Computed values

GdMg3Rh5B (#10) by r2SCAN → largest atomic moment 7.04 μB, magnetisation 0.00 T, size of the spin polarisation at Fermi level 0.0 %, lead of parallel spins over the best other order -1 meV per magnetic atom
ordered TiTa0.5Nb0.5 (#216) by PBE → largest atomic moment 0.52 μB, magnetisation 0.22 T, size of the spin polarisation at Fermi level 9 %
NaMnRuBr6 (P312) by r2SCAN+U+rVV10 → largest atomic moment 4.53 μB, magnetisation 0.00 T, lead of parallel spins over the best other order -2 meV per magnetic atom
HfMn3Rh3Pd (#166) by r2SCAN → largest atomic moment 4.06 μB, magnetisation 1.35 T, size of the spin polarisation at Fermi level 19 %, lead of parallel spins over the best other order 22 meV per magnetic atom
NiI4 (#12) by r2SCAN+rVV10 → largest atomic moment 1.39 μB, magnetisation 0.14 T, lead of parallel spins over the best other order 5 meV per magnetic atom
FePdF5 (C2/m) by r2SCAN+U → largest atomic moment 3.95 μB, magnetisation 0.33 T
ZrMn6Sn6 (#191) by r2SCAN → largest atomic moment 3.63 μB, magnetisation 0.00 T, size of the spin polarisation at Fermi level 0.0 %, lead of parallel spins over the best other order -25 meV per magnetic atom; vs lab value: ordered moment 2.11 μB (powder, for Mn, 2 K, neutron diffraction)
BaCo2As2 (#139) by PBEsol (remark: the magnetic order is undecided) → largest atomic moment 0.30 μB, magnetisation 0.08 T, size of the spin polarisation at Fermi level 31 %, lead of parallel spins over the best other order 1 meV per magnetic atom
Heusler GdPd2Sb by r2SCAN → largest atomic moment 7.05 μB, magnetisation 0.00 T, size of the spin polarisation at Fermi level 0.0 %, lead of parallel spins over the best other order -4 meV per magnetic atom
KNiTeO6 (#149) by r2SCAN+rVV10 → largest atomic moment 0.24 μB, magnetisation 0.09 T, size of the spin polarisation at Fermi level 100 %, lead of parallel spins over the best other order 0.0 meV per magnetic atom
FeSbO4 (Cmmm) by r2SCAN+rVV10 → largest atomic moment 3.93 μB, magnetisation 0.00 T, lead of parallel spins over the best other order -52 meV per magnetic atom
Sc2V3F15 (#10) by r2SCAN+U → largest atomic moment 1.54 μB, magnetisation 0.00 T, lead of parallel spins over the best other order -9 meV per magnetic atom
Rb2NaOsO6 (P4mm) by r2SCAN (remark: the magnetic order is undecided) → largest atomic moment 0.93 μB, magnetisation 0.07 T, lead of parallel spins over the best other order 0.0 meV per magnetic atom
PdSnF6 (#225) by HSE06 → largest atomic moment 1.51 μB, magnetisation 0.00 T, lead of parallel spins over the best other order -19 meV per magnetic atom
Cr2ThO6 (#70) by r2SCAN+rVV10 → largest atomic moment 1.65 μB, magnetisation 0.00 T, lead of parallel spins over the best other order -10 meV per magnetic atom
Gd2O2Te (#139) by PBE → largest atomic moment 6.77 μB, magnetisation 0.00 T, lead of parallel spins over the best other order -8 meV per magnetic atom
GdWB2 (#62) by r2SCAN → largest atomic moment 7.01 μB, magnetisation 1.58 T, size of the spin polarisation at Fermi level 9 %, lead of parallel spins over the best other order 5 meV per magnetic atom
BeMnAl2O6 (#31) by r2SCAN+U (remark: the magnetic order is undecided) → largest atomic moment 2.54 μB, magnetisation 0.00 T
ZnCr2F6 (#14) by r2SCAN → largest atomic moment 3.09 μB, magnetisation 0.00 T, lead of parallel spins over the best other order -1 meV per magnetic atom
BiCoO(AsO4) (#2) by r2SCAN+U → largest atomic moment 2.60 μB, magnetisation 0.00 T, lead of parallel spins over the best other order -4 meV per magnetic atom
RaFeO3 (#166) by r2SCAN+U (remark: the magnetic order is undecided) → largest atomic moment 3.71 μB, magnetisation 0.33 T, size of the spin polarisation at Fermi level 100 %, lead of parallel spins over the best other order -33 meV per magnetic atom
GdBrCl (#186) by r2SCAN+rVV10 → largest atomic moment 7.30 μB, magnetisation 0.00 T, lead of parallel spins over the best other order -1.4 meV per magnetic atom
Ni6RhO8 (Fm-3m) by r2SCAN+U → largest atomic moment 1.67 μB, magnetisation 0.08 T, size of the spin polarisation at Fermi level 100 %, lead of parallel spins over the best other order -69 meV per magnetic atom
MnCrO4 (#13) by r2SCAN+U → largest atomic moment 2.70 μB, magnetisation 1.05 T, size of the spin polarisation at Fermi level 100 %, lead of parallel spins over the best other order 10 meV per magnetic atom; vs lab value: Mn0.5Cr0.5O2 (alloy, orthorhombically distorted rutile, CaCl2 type, Pnnm): saturation moment per atom 0.107 μB
K2NiVCl6 (#87) by r2SCAN+rVV10 → largest atomic moment 2.37 μB, magnetisation 0.00 T, lead of parallel spins over the best other order -34 meV per magnetic atom
ZrMnNi2Sb2 (#122) by r2SCAN → largest atomic moment 4.17 μB, magnetisation 0.00 T, lead of parallel spins over the best other order -22 meV per magnetic atom
TiVH4 (#166) by r2SCAN → largest atomic moment 1.14 μB, magnetisation 0.00 T, size of the spin polarisation at Fermi level 0.0 %, lead of parallel spins over the best other order -26 meV per magnetic atom
KMn3CuP3 (#129) by r2SCAN → largest atomic moment 3.60 μB, magnetisation 0.00 T, size of the spin polarisation at Fermi level 0.0 %, lead of parallel spins over the best other order -353.5 meV per magnetic atom
Co3FeO4(OH)4 (#8) by r2SCAN → largest atomic moment 3.76 μB, magnetisation 0.50 T, lead of parallel spins over the best other order 20 meV per magnetic atom
Ba2MnTcO6 (#166) by r2SCAN+U → largest atomic moment 2.58 μB, magnetisation 0.00 T
CmPtAl (#62) by r2SCAN → largest atomic moment 6.81 μB, magnetisation 0.00 T, size of the spin polarisation at Fermi level 0.0 %, lead of parallel spins over the best other order -6 meV per magnetic atom
La2CrVO6 (#12) by r2SCAN+U (remark: the magnetic order is undecided) → largest atomic moment 2.36 μB, magnetisation 0.10 T, lead of parallel spins over the best other order -30 meV per magnetic atom